Crystal  Symmetry  Case  Theory  V/N [Å³ per atom]  measured
Rb$_2$BiSbO$_4$  C2, monoclinic  -  DFT (LDA)  19.6  -
wurtz-stannite Cu$_2$CdSiS$_4$  -  at 5 GPa  DFT-HSE06  18.4  Cu2CdSiS4 (Pmn21) at ambient pressure: volume 19.24 Å³/atom (diffraction)
CdP$_4$  P2$_1$/c, monoclinic  -  PET-OMAD-S (machine-learned potential)  20.1  volume 20.67 Å³/atom (diffraction)
BaAl$_2$Te$_4$  P4/nbm, tetragonal  -  DFT-PBEsol  34.0  volume 34.77 Å³/atom (diffraction)